Simulation summary

Q: What does GGA-PBEsol give for V2NiRu7Si6 (space group Fmm2)?
A: The density of states within about 0.4 eV of the Fermi energy is 0.568 states/eV per atom.

Task: estimate the mBEEF result for Hf3Rh2PdAl3 (space group P-62m) (-3% biaxial strain in the (0001) plane).
Answer: density of states within about 0.2 eV of the Fermi energy 0.487 states/eV per atom

Task: estimate the DD-RSH-CAM result for massicot (PbO) (P = 3 GPa).
Answer: computed band-gap energy 2.99 eV
Experiment gives PbO (Pbcm) at ambient pressure a band gap of 2.7 eV (at an unstated temperature).

Q: What does mTASK give for Ge2Se5 (space group C2/m) (remark: doubtful)?
A: The directionally averaged hole effective mass (harmonic mean) is 0.451 m_e.